First-principles data

DFT (r2SCAN) gives InAl4N5 (I-4) a volume per atom of 11 Å³/atom.
DFT (LDA) gives GaN (P6$_3$/mmc, #194) a volume per atom of 10 Å³/atom. In the lab, GaN (P63mc) shows a volume of 11.52 Å³/atom (diffraction).
SevenNet-l3i5 (machine-learned potential) predicts that Y3Ag2Al (P4/mmm) has a volume per atom of 24 Å³/atom.
DFT (LDA) gives YCuS2 (P3m1) a volume per atom of 19 Å³/atom. Experiment gives YCuS2 (Pnma) a volume of 21.06 Å³/atom (diffraction).
SG4 predicts that ReOs (Pmma) has a volume per atom of 14 Å³/atom.
hybrid DFT (HSE06) gives L21 TaCo$_2$Al (-0.75% [110] uniaxial strain) a volume per atom of 13 Å³/atom.
PET-OMAD-S+D3(BJ) (machine-learned potential) gives K2MgC2O6 (R-3m) a volume per atom of 12 Å³/atom.
GFN1-xTB (tight binding) gives GeSi$_2$ (I4$_1$/amd, #141) (at p = 0.5 GPa) a volume per atom of 23 Å³/atom.